Simulation summary

Compound & Space group & System & Theory & Remark & Result & lab value \\
\hline
hexagonal ordered In0.5Ga0.5Te & P-6m2 & - & SevenNet-l3i5+D3(BJ) (machine-learned potential) & - & V/N 32.5 Å3/atom & - \\
cubic TiSrO3 & - & under biaxial strain of +0.8% in the (110) plane & rigid-ion Morse (force field) & without LO-TO splitting & highest optical phonon frequency at Γ 688 1/cm & unstrained TiSrO3 (cubic perovskite, Pm-3m): highest zone-centre phonon = 546 cm⁻¹ (earlier experimental reports) \\
Ge5S3Te2 & I4/mmm & - & PBE & - & E_form -0.12 eV atom⁻¹ & - \\
cubic MoNa2O4 & - & +1% [001] uniaxial strain, lateral dimensions fixed & rev-vdW-DF2 & doubtful & me* 4.45 m_e & - \\
monoclinic lanthanum aluminum oxide (LaAlO3) & C2/m & - & PBE & - & mean distance d_avg of the 4 nearest atoms from the Al site 1.850 angstrom & - \\
WVS4 & - & sheet, -1.5% biaxial strain in its plane & PBE & - & electronic DOS in a window of about ±0.2 eV centered on the Fermi energy 0.528 states/eV per atom; ΔE vs. the undeformed cell 6.794 meV per atom; mean normal membrane stress (tension positive) -2.380 N/m & - \\
rhombohedral gallium phosphide (GaP) & R-3m & - & r2SCAN & - & computed Eg (direct) 1.584 eV & GaP (F-43m): smallest direct gap = 2.89 eV \\
monoclinic ordered Ga0.5Al0.5N & Cm & under biaxial strain of +2% in the (010) plane & HSE06@PBE & - & computed Eg (direct) 3.723 eV & - \\
InAlN2 & R3m & at 8 GPa & PBE0@PBE & - & computed electronic band gap 2.69 eV & Al0.5In0.5N (alloy, wurtzite, P63mc): optical gap = 2.56 eV (film, sputtered on sapphire, degenerate n-type 10^20-10^21 cm-3, Burstein-Moss shifted) \\
rhombohedral aluminum bismuth iron oxide (AlBi2FeO6) & R3 & in the ScBi2FeO6 lattice & PBEsol & - & largest single-site spin moment (m_max) 3.937 μ_B & - \\
trigonal ordered GaTe0.25Se0.375S0.375 & P3m1 & - & PET-MAD-S 1.6+D3(BJ) (machine-learned potential) & - & E_form -0.64 eV atom⁻¹ & - \\
monoclinic indium gallium aluminum phosphide (InGa2Al3P6) & Pm & biaxially strained by +1.5% in the (010) plane, cell otherwise fixed & PET-OMat-S (machine-learned potential) & - & ΔE vs. the undeformed cell 5.454 meV per atom; average of the two in-plane principal stresses (tension taken as positive) 2.607 GPa & - \\
orthorhombic AsGa2N3 & Imm2 & in the InGa2N3 lattice & PBEsol & - & computed electronic band gap 0.00 eV & - \\
trigonal Hg2AsI & P3m1 & - & PET-MAD-S 1.6 (machine-learned potential) & - & bulk modulus B 27 GPa & - \\
rhombohedral nickel oxide (NiO) & R-3m & +2% [11-20] uniaxial strain, lateral dimensions fixed & PET-OMat-S (machine-learned potential) & - & ΔE vs. the undeformed cell 3.422 meV per atom; σ (uniaxial, tension positive) 5.827 GPa & - \\
AlNb2C MAX phase & P6_3/mmc & under biaxial strain of -3% in the (11-20) plane & PBEsol & - & electronic DOS in a window of about ±0.2 eV centered on the Fermi energy 0.386 states/eV per atom & - \\
NiAl2O4 & Fd-3m & -1.5% uniaxial strain along [110] & PBEsol & - & electronic DOS in a window of about ±0.4 eV centered on the Fermi energy 0.410 states/eV per atom; spin polarization near the Fermi level -99.86 %; largest single-site spin moment (m_max) 1.561 μ_B; ΔE vs. the undeformed cell 1.102 meV per atom; σ (uniaxial, tension positive) -2.600 GPa & - \\
monoclinic manganese iron tin germanide (MnFe5Sn2Ge2) & Cm & - & PBE+rVV10L & doubtful: it includes the strain energy of another functional's geometry & E_form -0.07 eV atom⁻¹ & - \\
bismuth selenide (Bi2Se3) & - & atomically thin sheet & r2SCAN & doubtful: it includes the strain energy of another functional's geometry & E_form -0.41 eV atom⁻¹ & - \\
tetragonal PbSiC2 & P-4m2 & in the SnSiC2 lattice & GW (G₀W₀@LDA) & - & computed electronic band gap 1.72 eV & - \\
YNbO4 & P-4m2 & - & LDA & doubtful & me* 0.62 m_e & - \\
monoclinic ordered W0.5Mo0.5O3 & P2_1 & - & PET-OMat-S (machine-learned potential) & - & lowest q = 0 optical phonon frequency ν_opt (minus sign if imaginary) 58.35 1/cm & - \\
In4AlGaAs2Sb4 & Cm & -1% biaxial strain in the (010) plane & PBEsol & - & ΔE vs. the undeformed cell 1.868 meV per atom; average of the two in-plane principal stresses (tension taken as positive) -0.970 GPa & - \\
tetragonal yttrium bismuth oxide (Y2BiO2) & I4/mmm & - & PBE & - & V/N 20.5 Å3/atom & - \\
rhombohedral TiBaO3 & R3m & -4.5% [0001] uniaxial strain, lateral dimensions fixed & PW91 & - & ΔE vs. the undeformed cell 21.07 meV per atom; σ (uniaxial, tension positive) -11.69 GPa & - \\
A15 IrNb3 & - & - & PBE & without LO-TO splitting & highest optical phonon frequency at Γ 287 1/cm & - \\
2H-AlCuO2 & P6_3/mmc & - & LDA & - & computed Eg (direct) 2.521 eV & - \\
rhombohedral ordered AlP0.5As0.5 & R3m & under 3 GPa pressure & PBEsol & - & V/N 20.9 Å3/atom & - \\
monoclinic ordered Hf0.5Zr0.25Ti0.25O2 & Pm & uniaxially strained by -2.4% along [001] & PBEsol & - & V/N 11.0 Å3/atom & - \\
Na2NiO2 & Immm & +2% uniaxial strain along [100] & PET-MAD-S 1.6 (machine-learned potential) & - & V/N 12.3 Å3/atom & unstrained Na2NiO2 (Cmc21): volume = 11.84 Å³/atom (diffraction) \\
monoclinic SnSi2Ge3 & Cm & Cm site ordering & PBEsol & - & E_form 0.06 eV atom⁻¹ & - \\
hexagonal InN & - & - & GFN1-xTB (tight binding) & - & lowest q = 0 optical phonon frequency ν_opt (minus sign if imaginary) 67.91 1/cm & - \\